Computed values

At the SOGGA level, CaSF [C2/m, #12] shows a mean electron effective mass of 1.07 electron masses.
When LaZn2 (Imma) is measured, the volume is 23.00 Å³/atom (diffraction). According to HSE06, LaZn2 [P6/mmm] has a volume of 23.2 Å³ per atom.
At the PET-MAD-S 1.6 (machine-learned potential) level, SrCu2GaSn [Imm2] (remark: without LO-TO splitting) shows a highest zone-center phonon frequency of 202 cm⁻¹.
At the PBEsol level, Pt2SSe [P-4m2, #115] (uniaxial strain ε = -2% along [110]) shows an energy relative to the unstrained cell of 0.872 meV/atom and a uniaxial stress, positive in tension of -0.631 GPa.
At the r²SCAN level, HfZrRu2Sb2 [P-4m2, #115] (uniaxial strain ε = +1.2% along [110]) shows a density of states within about 0.2 eV of the Fermi level of 1.251 states/eV per atom, an energy relative to the unstrained cell of 1.476 meV/atom and a uniaxial stress, positive in tension of 1.832 GPa.
At the r2SCAN+D3(BJ) level, BaSr3Te2Br4 [Pm, #6] (remark: doubtful) shows a mean electron effective mass of 0.61 electron masses.
At the r²SCAN level, Cd4HgSe2Te3 [R3m, #160] shows a density of 6.049 g/cm³, a mean distance to the nearest neighbour of 2.734 Å, a lattice constant a of 4.524 Å, a lattice constant c of 55.33 Å and a mean distance from the Hg site to its 4 nearest neighbours of 2.776 Å.
According to PBEsol, BaSrInRh3O8 [R3m, #160] has a formation energy of -1.48 eV per atom.
According to LDA, Mg5S4Te [I-4m2, #119] has a formation energy of -1.35 eV per atom.
At the DD-RSH-CAM level, AlRhF6 [R-3, #148] shows a theoretical band gap of 8.04 eV.
Experimentally, BaSi2 (P-3m1) has a volume of 25.20 Å³/atom (diffraction). At the SevenNet-l3i5 (machine-learned potential) level, SrSi2-type BaSi2 shows a volume of 25.9 Å³ per atom.
According to GW (G0W0@r2SCAN), RbAuC2 [P4_2/mmc, #131] has a theoretical band gap of 3.60 eV.
According to HSE06, RbScC2O6 [R-3, #148] has a theoretical band gap of 5.42 eV.
At the r²SCAN level, orthorhombic ZnGeN2 (uniaxial strain ε = +2% along [100]) shows an energy relative to the unstrained cell of 3.872 meV/atom and a uniaxial stress, positive in tension of 5.494 GPa.
At the PET-OMat-S (machine-learned potential) level, Nb2ZnC [P6_3/mmc, #194] shows a lowest optical phonon at the zone centre (negative if imaginary) of 58.76 cm⁻¹.
In experiments on unstrained InVO4 (Cmcm), the volume is 13.53 Å³/atom (diffraction). At the PBEsol level, wolframite-type InVO4 [P2/c] (-0.75% biaxial strain in the (100) plane) shows a volume of 10.9 Å³ per atom.